First-principles data

Task: estimate the PBEsol result for Al$_2$Ga$_3$InN$_6$ (space group P31m, #157).
Answer: lowest optical phonon at the zone centre (negative if imaginary) 131.8 cm⁻¹, mean electronic relative permittivity 5.678, long-wavelength refractive index (mean over directions) 2.383 and birefringence (extraordinary less ordinary index) 0.033

Task: estimate the PBEsol result for ordered Hf$_{0.25}$Zr$_{0.75}$O$_2$ (space group P$\bar{4}$2m, #111) (-3% biaxial strain parallel to (110)).
Answer: lattice constant a 5.079 Å, lattice constant c 5.010 Å, density 7.470 g/cm³, mean distance to the nearest neighbour 2.057 Å, shortest distance from Hf to its first shell of neighbours 2.020 Å and longest distance from Hf to its first shell of neighbours 2.020 Å

Q: What does MACE-MPA-0 (machine-learned potential) give for WNbCo6 (space group P-6m2)?
A: The volume is 11.9 Å³ per atom.

Task: estimate the PBE result for rhombohedral AgHTa2O6 (space group R3).
Answer: hole mass (harmonic mean over directions) 3.010 m_e

Q: What does MACE-MPA-0 (machine-learned potential) give for Ga2AlSb3 (space group Imm2) (+3% uniaxial strain along [100])?
A: The lowest optical phonon at the zone centre (negative if imaginary) is 62.08 cm⁻¹.

Q: What does PBEsol give for AgMoO$_3$ (space group Pm$\bar{3}$m, #221) (cell parameters taken from AgNbO$_3$)?
A: The mean distance to the nearest neighbour is 2.135 Å and the mean distance from the Mo site to its 6 nearest neighbours is 1.972 Å.

In the lab, Na3PS4 (P-421c) shows a band gap of 4.05 eV (powder, UV-vis diffuse reflectance).
Q: What does HSE06@PBE give for Na$_3$PS$_4$ (space group P$\bar{4}$2$_1$c, #114)?
A: The calculated smallest direct gap is 3.209 eV.

Q: What does PBE give for Li$_2$O$_3$Si (space group Cmc2$_1$, #36) (-2.4% equibiaxial strain in (100), other strain components zero)?
A: The hole mass (harmonic mean over directions) is 2.183 m_e.

Task: estimate the PET-OMat-S (machine-learned potential) result for anatase TiO2 (space group I41/amd) (+1% biaxial strain in the (001) plane).
Answer: energy relative to the unstrained cell 2.123 meV/atom and mean in-plane stress, positive in tension 2.877 GPa

Q: What does PBE give for ordered W$_{0.5}$Mo$_{0.5}$O$_3$ (space group Pmma, #51) (+2.4% shear, axes [100] and [001])?
A: The mean distance to the nearest neighbour is 1.822 Å, the shortest distance from W to its first shell of neighbours is 1.760 Å and the longest distance from W to its first shell of neighbours is 1.913 Å.

Task: estimate the r2SCAN result for Ag$_2$NbZr (space group Amm2, #38).
Answer: energy of formation 0.17 eV per atom

Task: estimate the PW91 result for Ag$_2$TmY (space group Fm$\bar{3}$m, #225) (+1.5% equibiaxial strain in (111), other strain components zero).
Answer: density of states within about 0.2 eV of the Fermi level 3.550 states/eV per atom, mean Fermi velocity 1.065 10⁵ m/s, spin polarisation near the Fermi level -81.15 % and largest spin moment on one atom 1.275 μB

Task: estimate the r2SCAN+rVV10 result for N$_2$PbZr (space group P3m1, #156) (pressurized to 6 GPa).
Answer: volume 17.8 Å³ per atom

Task: estimate the r2SCAN result for HfLa$_2$N$_2$Te$_2$ (space group P$\bar{6}$m2, #187).
Answer: volume 23.3 Å³ per atom

When Ru (P63/mmc) is measured, the bulk modulus is 320.8 GPa (298 K, isothermal).
Q: What does PBE give for fcc Ru?
A: The bulk modulus is 312 GPa.

Q: What does PBEsol give for Cd$_2$MnS$_3$ (space group I$\bar{4}$m2, #119)?
A: The volume is 22.9 Å³ per atom.

Q: What does PET-OMat-S (machine-learned potential) give for CoCuTi$_2$ (space group P4/mmm, #123) (+1% biaxial strain parallel to (100))?
A: The volume is 13.9 Å³ per atom.

Task: estimate the PBEsol result for Ag$_3$AsLi$_3$P (space group P3m1, #156) (uniaxially strained by -0.5% along [0001]).
Answer: calculated band gap 0.00 eV

Task: estimate the LDA result for O$_4$Ru (space group C2/c, #15) (pressurized to 4 GPa).
Answer: mean electron mass 1.70 electron masses

Q: What does PBEsol give for O$_8$Ti$_3$V (space group C2/m, #12) (uniaxially strained by -1.5% along [010])?
A: The volume is 10.1 Å³ per atom.

Task: estimate the PBE result for Y2CoSn8 (space group P4/mmm) (remark: without LO-TO splitting).
Answer: top optical phonon 157 cm⁻¹

Q: What does PET-OMat-S (machine-learned potential) give for GeSc$_2$Se$_2$Te$_2$ (space group I$\bar{4}$m2, #119) (remark: without LO-TO splitting)?
A: The top optical phonon is 206 cm⁻¹.

Task: estimate the LDA result for AlN (space group P6$_3$/mmc, #194).
Answer: mean electron mass 0.29 electron masses

Task: estimate the HSE06 result for MoO$_7$SiZn$_2$ (space group Cm, #8) (cell parameters taken from Cd$_2$SiMoO$_7$).
Answer: calculated smallest direct gap 4.130 eV